Computed values

Within DFT (r2SCAN), ordered In0.6Al0.4As0.2Sb0.8 (space group R3m, #160) (under 2 GPa pressure) is found to have a volume of 30.3 Å^3/atom.

Within HISS, Au1 Pd1 Pt1 Ta1 (space group I-4m2, #119) is found to have a density of states within about 0.2 eV of the Fermi energy of 0.574 states/eV per atom and a mean Fermi speed of 3.315 10⁵ m/s.

Within AM05, ordered LiSnBr0.5Cl2.5 (space group P1, #1) (remark: doubtful) is found to have an average electron effective mass of 1.23 m_e.

Co6Zn3Si2Ge (space group Cmmm) was studied in MS2 (remark: doubtful: it includes the strain energy of another functional's geometry), where its heat of formation equals -0.26 eV/atom.

Be1 S2 Se2 Zn3 (space group Amm2, #38) was studied in EV93, where its computed band-gap energy equals 2.71 eV.

Hf3N4 (space group C2/m) (-2.25% biaxial strain in the (001) plane, other dimensions held) was studied in DFT (PBEsol), where its strain energy equals 20.98 meV atom⁻¹ and its half-trace of the in-plane stress tensor (compression negative) equals -12.13 GPa.

C1 Se2 Ta1 V1 (space group P3m1, #156) (ε_biax = +0.75% in the (11-20) plane) was studied in vdW-DF-C09, where its density of states within about 0.2 eV of the Fermi energy equals 0.229 states/eV per atom, its strain energy equals 0.919 meV atom⁻¹ and its half-trace of the in-plane stress tensor (compression negative) equals 1.232 GPa.

Within hybrid DFT (HSE06), cubic perovskite BaFeO3 (ε_biax = +2.4% in the (111) plane) (remark: without LO-TO splitting) is found to have a highest optical phonon frequency at Γ of 433 cm-1.

ordered In0.5Ga0.5S0.75Se0.25 (space group Cm, #8) (ε_biax = +1% in the (100) plane) was studied in SevenNet-0+D3(BJ) (machine-learned potential), where its strain energy equals 1.542 meV atom⁻¹ and its half-trace of the in-plane stress tensor (compression negative) equals 0.984 GPa.

Bi1 Li1 S2 (space group R-3m, #166) (ε_biax = -0.75% in the (0001) plane) was studied in DFT (PBEsol) (remark: without LO-TO splitting), where its highest optical phonon frequency at Γ equals 272 cm-1.

Sc3CuGaAl2Ge2 (space group Amm2) was studied in DFT (PBEsol), where its resistivity ρ at 300 K equals 33.7 μΩ·cm.

Within PET-MAD-S 1.6 (machine-learned potential), ordered Sn0.125Ge0.75Si0.125 (space group P3m1, #156) is found to have a volume of 24.1 Å^3/atom.

Al2 Mg1 Zn4 (space group C2/m, #12) was studied in DFT (PBEsol) (remark: doubtful), where its density of states within about 0.2 eV of the Fermi energy equals 0.316 states/eV per atom.

Within DFT (PBEsol), ordered Ba0.5Ca0.5Ga2O4 (space group Imm2, #44) (under 10 GPa pressure) is found to have a lowest zone-center optical phonon frequency (negative if imaginary) of 102.7 cm-1, a mean electronic dielectric constant ε∞ of 3.695 and a polarization-averaged long-wavelength refractive index of 1.922.

Ag1 Cu1 Ga2 La1 (space group I-4m2, #119) was studied in DFT (r2SCAN), where its computed band-gap energy equals 0.00 eV.

Ba1 O3 P1 (space group Fm-3m, #225) was studied in vdW-DF2, where its volume equals 13.1 Å^3/atom.

Within hybrid DFT (HSE06), Ag2 Cl6 Rb1 Y1 (space group R-3, #148) is found to have an incompressibility of 14 GPa.

Within hybrid DFT (HSE06), N3 Nb2 V4 (space group C2, #5) is found to have a density of states within about 0.4 eV of the Fermi energy of 0.382 states/eV per atom, a polycrystalline shear modulus in the Voigt-Reuss-Hill approximation of 140.2 GPa, an E_VRH of 362.8 GPa, a maximum zone-centre phonon frequency ω_max of the modelled cell of 738.3 cm-1, a ΔE_mix vs. P-31m Nb2N and P-31m V2N of 70.97 meV atom⁻¹ and a Poisson's ratio (Hill) of 0.294.

Within r2SCAN+SOC, Mo4Cu (space group I4/m) is found to have a computed band-gap energy of 0.00 eV.

KBrF2 (space group P63/mmc) was studied in DFT (PBEsol), where its elastic constant C44 equals -1.41 GPa.

Within hybrid DFT (HSE06), Cl1 Cs5 F4 (space group C2/m, #12) (shear strain of +1.12% between the [100] and [010] directions) is found to have a computed band-gap energy of 6.54 eV.

Within HISS, AlGa3P2AsSb (space group Pmm2) is found to have a computed band-gap energy of 1.52 eV.

Within DFT-LDA, YNiSi (space group P63/mmc) is found to have a density of states within about 0.2 eV of the Fermi energy of 0.957 states/eV per atom.

Mg1 O1 (space group R3m, #160) was studied in optB86b-vdW, where its volume equals 12.0 Å^3/atom. In the lab, Mg1 O1 (Fm-3m) shows a volume of 9.35 Å³/atom (300 K, diffraction).